DFT results

According to r2SCAN, B4 Hf3 Se1 (space group P-6m2) has a shear modulus μ of 181 GPa and a Young's modulus of elasticity of 423 GPa.
At the PBEsol level, Sc1 Se1 Si1 (space group P4/nmm) shows a shear modulus μ of 60 GPa and a Young's modulus of elasticity of 149 GPa.
At the r²SCAN+rVV10 level, Be2 Cu1 Ga1 Se4 (space group I-4) shows a shear modulus μ of 43 GPa and a Young's modulus of elasticity of 110 GPa.
According to r2SCAN, Co2 Rb1 Sb2 (space group I4/mmm) has a shear modulus μ of 18 GPa and a Young's modulus of elasticity of 44 GPa.
According to PBEsol, Si3 Tc5 (space group I4/mcm) has a shear modulus μ of 107 GPa and a Young's modulus of elasticity of 286 GPa.
At the r²SCAN+rVV10 level, Cd1 Cs6 Pb8 (space group Pa-3) shows a shear modulus μ of 3 GPa and a Young's modulus of elasticity of 9 GPa.
At the r2SCAN level, La4Rh3 (space group I-43d) shows a shear modulus μ of 17.5 GPa and a Young's modulus of elasticity of 48 GPa.
At the r2SCAN level, Ca2 Na1 Nb4 O12 Sr1 (space group Pm) shows a shear modulus μ of 86 GPa and a Young's modulus of elasticity of 220 GPa.
At the r2SCAN level, Cu3 Ta1 (space group P4/nmm) shows a shear modulus μ of 52 GPa and a Young's modulus of elasticity of 143 GPa.
According to r2SCAN, Co6 Ge6 Mg1 (space group P-62m) has a shear modulus μ of 100 GPa and a Young's modulus of elasticity of 252 GPa.
At the r²SCAN+D4 level, SeCl2 (space group P212121) shows a shear modulus μ of 4 GPa and a Young's modulus of elasticity of 10 GPa.
According to r²SCAN+rVV10, Al1 In1 P2 (space group P-4m2) has a shear modulus μ of 41 GPa and a Young's modulus of elasticity of 106 GPa.
According to r2SCAN, tin(IV) oxide (space group C2/m) has a shear modulus μ of 69 GPa and a Young's modulus of elasticity of 182 GPa. In the lab, SnO2 (P42/mnm) shows a shear modulus of 98 GPa (polycrystal, ultrasonic) and a Young's modulus of 263 GPa (298 K).
According to r2SCAN, B1 Fe6 Ga2 (space group P-62m) has a shear modulus μ of 78 GPa and a Young's modulus of elasticity of 202 GPa.
At the r²SCAN+rVV10 level, GaAl4Sb5 (space group Imm2) shows a shear modulus μ of 33 GPa and a Young's modulus of elasticity of 82 GPa.
At the r2SCAN level, Al1 Mg1 N6 Sc2 Zr2 (space group C2/m) shows a shear modulus μ of 158 GPa and a Young's modulus of elasticity of 382 GPa.